Calculated properties

r²SCAN+rVV10 predicts that CoAlTe [C2/m] has a density of 5.34 g/cm³, an energy above competing phases of 331 meV/atom and a cohesive energy of 3.85 eV/atom.

the study of doping limits (r²SCAN+rVV10, against HSE06's band edges) predicts that Mg5InAl9Te20 [I-4] has a n-type doping limit below the conduction-band bottom of 0.86 eV, a p-type doping limit above the valence-band top of 0.93 eV and a lower doping limit of 0.86 eV.

r²SCAN gives V4Pt2C3 [P-3m1] a formation energy of -0.57 eV/atom.

r²SCAN+rVV10 predicts that Sn2Se3 [C2/m] has a formation energy of -0.41 eV/atom.

the study of doping limits (r²SCAN, against HSE06's band edges) gives Sb2O5 [P42/mnm] a p-type doping limit above the valence-band top of 1.67 eV.

PBEsol predicts that a (100) slab of La2Tm3Ru2 [P-1] has a work function of 2.64 eV.

r²SCAN predicts that Fe2Co9Ru [P-3m1] has a density of 9.06 g/cm³, an energy above competing phases of 106 meV/atom, a cohesive energy of 4.81 eV/atom and a states at Fermi level of 0.63 per eV per atom.

r²SCAN gives Li2TeS3 [P21/c] a volume of 20.7 Å³/atom.

r²SCAN+rVV10 predicts that CuH2S4 [C2/m] has a density of 2.80 g/cm³, an energy above competing phases of 93 meV/atom, a cohesive energy of 3.09 eV/atom and a states at Fermi level of 0.16 per eV per atom.

r²SCAN predicts that Mg3Be12Sc2N12 [P-31m] has a volume of 7.9 Å³/atom.

r²SCAN gives Nb5Se4 [I4/m] a theoretical band gap of 0.00 eV. In experiments on it, the band gap is 0 eV (a metal, no gap).

LDA gives a neutral titanium-site vacancy (V_Ti) in Ti2Ni4Pd5Al [P4/mmm] a change of the net moment by a vacancy of 0.00 μB.